DFT results

orthorhombic silicon monosulfide (Cmc21, orthorhombic) (+2.25% [100] uniaxial strain, lateral dimensions fixed) was studied in LDA (remark: doubtful: the cells may differ in a second way, such as a distortion that only some of them made, so their differences needn't come from the stated change), where its theoretical smallest direct gap equals 0.665 eV.
Li9NTe3 (Pm-3m) was studied in LDA, where its theoretical smallest direct gap equals 1.808 eV.
triclinic C8H12P4 (P-1, triclinic) was studied in rVV10, where its theoretical smallest direct gap equals 2.041 eV.
tetragonal copper cadmium germanium selenide (uniaxial strain ∥ [110]: +1.2%) was studied in r2SCAN (remark: doubtful: the gap is so narrow that the bands may be crossed or inverted), where its theoretical smallest direct gap equals 0.119 eV. Experiment gives unstrained Cu2CdGeSe4 (α, stannite type, I-42m) a band gap of 1.2 eV.
orthorhombic BeZnSeTe (Pmm2, orthorhombic) (biaxial ε∥ = -3%, (010) plane) was studied in TASK, where its theoretical smallest direct gap equals 2.195 eV.
Within DD-RSH-CAM, rhombohedral tungsten hexachloride (R-3, rhombohedral) (external pressure of 4.5 GPa) is found to have a theoretical smallest direct gap of 2.673 eV.
tetragonal Ge5S2SeTe2 (I4mm, tetragonal) was studied in GW (G0W0@r2SCAN), where its theoretical smallest direct gap equals 0.729 eV and its median energy of the optical transitions equals 1.776 eV.
Within HSE06, Sn3PbO8 (Pm) (-1% biaxial strain in the (001) plane) is found to have a theoretical smallest direct gap of 2.073 eV and a median energy of the optical transitions of 9.272 eV.
orthorhombic Cd4SSe2Te (Amm2, orthorhombic) (external pressure of 2 GPa) was studied in LC-ωPBE, where its theoretical smallest direct gap equals 5.694 eV.
monoclinic silicon dioxide (Cc, monoclinic) (shear strain of +4.5% between the [010] and [001] directions) was studied in GLLB-SC, where its theoretical smallest direct gap equals 10.10 eV. In the lab, unstrained SiO2 (P42/mnm) shows an optical gap of 8.75 eV (single crystal, 290 K, optical absorption threshold).
orthorhombic InAl2Sb3 (Imm2, orthorhombic) (shear strain of +0.75% between the [010] and [100] directions) was studied in PBE0@PBE, where its theoretical smallest direct gap equals 1.996 eV.
MgCd2Cl6 (C2/m) (on the lattice of MgZn2Cl6) was studied in GW (G0W0@PBE), where its theoretical smallest direct gap equals 6.051 eV.